Q: What does DFT-PBEsol give for KNaTa2O6 in P4/mmm (remark: without LO-TO splitting)?
A: The highest zone-center phonon is 872 cm⁻¹.

Task: estimate the DFT (r2SCAN) result for W3GeO8 in Pmmm (on the lattice of Sn3GeO8).
Answer: density of states within about 0.4 eV of the Fermi level 0.605 states/eV per atom

Task: estimate the DFT-PBE result for LaYAl2O6 in I-42m (+3% biaxial strain in the (100) plane, other dimensions held).
Answer: hole mass (harmonic mean over directions) 0.982 m_e

Task: estimate the DFT (r2SCAN) result for V2Ca2BaO7 in Cmcm.
Answer: magnetic moment 0.00 μB per atom

Q: What does DFT (r2SCAN) give for double perovskite MoVSr2O6 (remark: not the ground state; doubtful)?
A: The density is 5.854 g/cm³, the mean distance to the nearest neighbour is 2.098 Å, the lattice constant a is 7.799 Å and the mean distance from the V site to its 6 nearest neighbours is 1.928 Å.

Task: estimate the HSE03 result for ZnSiO3 in Pnma.
Answer: theoretical band gap 5.49 eV

Task: estimate the PET-OMAD-S (machine-learned potential) result for GaBN2 in P-4m2.
Answer: shear modulus (Hill average) 168.9 GPa, Young's modulus (Hill average) 415.6 GPa, elastic constant C11 507.5 GPa, elastic constant C12 69.04 GPa, elastic constant C13 169.3 GPa and elastic constant C33 492.3 GPa

Q: What does DFT-PBE give for Sn2MnLa in Cmcm?
A: The formation energy is -0.36 eV per atom.

In the lab, SrTe (Fm-3m) shows a melting point of 1490 °C, or 1763 K (rock-salt).
Task: estimate the DFT-PBEsol result for rock-salt SrTe in Fm-3m.
Answer: melting point 2147 K

Q: What does DFT-PBEsol give for A15 CoV3 (+0.8% biaxial strain in the (001) plane)?
A: The volume is 12.3 Å³ per atom.

Task: estimate the DFT (LDA) result for Au3In4 in I4/mmm.
Answer: theoretical band gap 0.00 eV

Q: What does HSE06@PBE give for HfLa2GeO7 in Cm (at 5 GPa)?
A: The theoretical smallest direct gap is 4.527 eV.

Q: What does DFT-PBE give for beta-Ge3N4 in P6_3/m (-1% uniaxial strain along [0001])?
A: The energy relative to the unstrained cell is 1.498 meV/atom and the uniaxial stress, positive in tension is -3.650 GPa.

Task: estimate the optB88-vdW result for HfSnGeSiSe8 in P2 (remark: doubtful: it includes the strain energy of another functional's geometry).
Answer: formation energy -0.40 eV per atom

Q: What does DFT-PBE give for Sn3Si3C2 in P3m1 (on the lattice of Ge3Si3C2)?
A: The density of states within about 0.2 eV of the Fermi level is 0.292 states/eV per atom.

Q: What does DFT-PBEsol give for WGeSi in Cm?
A: The theoretical band gap is 0.00 eV.

Task: estimate the SevenNet-l3i5 (machine-learned potential) result for MnCuV2O7 in C2 (remark: without LO-TO splitting).
Answer: highest zone-center phonon 866 cm⁻¹

Task: estimate the DFT-PBE result for a sheet of SnS.
Answer: electron affinity 3.14 eV

Measurements on PtSn (P63/mmc) find a volume of 19.78 Å³/atom (diffraction).
Task: estimate the DFT-PBEsol result for NiAs-type PtSn in P63/mmc.
Answer: volume 20.0 Å³ per atom

Task: estimate the DFT-PBEsol result for Al4As3Sb in Amm2 (on the lattice of Ga4As3Sb).
Answer: elastic Debye temperature 348.5 K

Q: What does DFT-PBE give for Sn2RbCsI6 in P4/mmm?
A: The density is 4.056 g/cm³, the mean distance to the nearest neighbour is 3.401 Å, the lattice constant a is 6.293 Å, the lattice constant c is 12.58 Å and the mean distance from the I site to its 2 nearest neighbours is 3.146 Å.

Q: What does PET-OMat-S (machine-learned potential) give for HgZn5Se5Te in P3m1?
A: The lowest optical phonon at the zone centre (negative if imaginary) is 23.27 cm⁻¹.

Task: estimate the SevenNet-0 (machine-learned potential) result for Co5NaO3F5 in Cm (+1.5% uniaxial strain along [010]) (remark: not the ground state).
Answer: energy relative to the unstrained cell 0.553 meV/atom and uniaxial stress, positive in tension 0.982 GPa

Task: estimate the CHGNet 0.3.0 (machine-learned potential) result for TiSiO4 in Cmmm.
Answer: volume 9.3 Å³ per atom

Task: estimate the PET-MAD-S 1.6 (machine-learned potential) result for In3P2As in Pmn2_1.
Answer: longitudinal speed of sound in a polycrystal 4.444 km/s, transverse speed of sound in a polycrystal 2.365 km/s and elastic Debye temperature 263.6 K

Task: estimate the vdW-DF-cx result for TiZnCu2S4 in I-42m.
Answer: volume 18.7 Å³ per atom

Task: estimate the RPBE result for SnMnCu2Te4 in I-42m.
Answer: volume 31.9 Å³ per atom

Task: estimate the MACE-MPA-0 (machine-learned potential) result for Ti2YLaO6 in Fm-3m.
Answer: shear modulus (Hill average) 83.64 GPa, Young's modulus (Hill average) 222.0 GPa, elastic constant C11 366.1 GPa, elastic constant C12 138.2 GPa and elastic constant C44 67.88 GPa

Task: estimate the HSE06@PBE result for a sheet of MoTe4Br.
Answer: electron affinity 3.85 eV

In the lab, Hg6Si2O7 (C2/m) shows a volume of 16.74 Å³/atom (diffraction).
Task: estimate the PET-MAD-S 1.6+D3(BJ) (machine-learned potential) result for Hg6Si2O7 in C2/m.
Answer: volume 16.6 Å³ per atom

Experimentally, HgS (P3121) has a volume of 23.55 Å³/atom (diffraction).
Q: What does LAK give for HgS in P3_121?
A: The volume is 23.4 Å³ per atom.

Measurements on SnO2 (rutile, P42/mnm) find an electronic permittivity of 3.9.
Q: What does DFT-PBEsol give for SnO2 in P3221?
A: The lowest optical phonon at the zone centre (negative if imaginary) is 96.32 cm⁻¹ and the mean electronic relative permittivity is 3.964.